Calculated properties

compound & space group & system & theory & remark & V/N [Å³/atom] & observed \\
\hline
hexagonal La$_{2}$ScAlO$_{6}$ & #187 & - & DFT (PBEsol) & - & 17.4 & - \\
2H-tungsten(IV) sulfide & - & ε_[11$\bar{2}$0] = +1.5%, uniaxial & rev-vdW-DF2 & - & 18.1 & unstrained WS2 (P63/mmc): volume = 17.68 Å³/atom (diffraction) \\
tetragonal ZnLaCoAl$_{2}$ & #123 & - & DFT (r2SCAN) & - & 19.0 & - \\
orthorhombic V$_{2}$MoO$_{8}$ & #35 & ε_[001] = -2%, uniaxial & DFT (PBEsol) & - & 12.7 & unstrained V2MoO8 (Cmm2): volume = 13.18 Å³/atom (diffraction) \\
rhombohedral Mg$_{2}$SSe & #166 & -1% (0001) biaxial strain & MACE-MPA-0 (machine-learned potential) & - & 19.0 & - \\
Heusler ZrNi$_{2}$Ga & - & - & rev-vdW-DF2 & - & 14.0 & volume = 14.21 Å³/atom (diffraction) \\
MgPtAl5 & P4/mmm & - & DFT (r2SCAN) & - & 17.2 & - \\
MgGa2 & Fd-3m & - & DFT (r2SCAN) & - & 18.3 & MgGa2 (P63/mmc): volume = 19.01 Å³/atom (diffraction) \\
hexagonal YbHgSn & #186 & +1% (0001) biaxial strain & r²SCAN+SOC & - & 25.7 & - \\
tetragonal thallic phosphate & #82 & - & hybrid DFT (HSE06) & doubtful: it relaxed to a cell whose proportions differ from the given one's by over 8% & 18.0 & TlPO4 (Cmcm): volume = 12.73 Å³/atom (diffraction) \\
cubic La$_{3}$ScO & #221 & - & hybrid DFT (HSE06) & - & 27.0 & - \\
hcp cobalt metal & - & - & DFT (LDA) & - & 10.1 & volume = 11.08 Å³/atom (diffraction) \\
tetragonal Y$_{2}$AgAu$_{3}$In$_{2}$ & #115 & - & DFT (PBEsol) & - & 20.4 & - \\
trigonal GeSi$_{2}$ & #164 & -1.5% (0001) biaxial strain & SCAN+rVV10 & - & 20.1 & - \\
orthorhombic Al$_{3}$GaInN$_{5}$ & #44 & - & PET-OMat-S+D3(BJ) (machine-learned potential) & - & 9.4 & - \\
NaAuO2 & C2/m & - & vdW-DF & - & 14.5 & - \\